As measured, MnO2 (P42/mnm) has an ordered moment of 2.34 μB (rutile, for Mn, neutron scattering). With r2SCAN+rVV10, we obtain for beta-manganese dioxide [P42/mnm, tetragonal] a near-Fermi-level density of states (DOS, window half-width ≈ 0.4 eV) of 0.044 states/eV per atom and a maximum site-projected spin moment of 2.370 μ_B.
With PBEsol, we obtain for PbNbF6 [Fm-3m, cubic] a Voigt–Reuss–Hill shear modulus of 13.42 GPa, a Young's modulus (Voigt–Reuss–Hill average) of 37.06 GPa, a second-order elastic constant C11 of 124.0 GPa, a second-order elastic constant C12 of 15.78 GPa, a second-order elastic constant C44 of 2.34 GPa and a νH of 0.381.
With r2SCAN+rVV10, we obtain for the (001) face of Co2Cu5 [C2/m, monoclinic] (7.6 Å film) a magnetization M of 0.58 μB/atom.
Calculations on the (100) face of NpAl4 [Imma, orthorhombic] (8.8 Å film) with PBEsol+D3(BJ) (remark: not the ground state) yield a workfunction of 3.78 eV.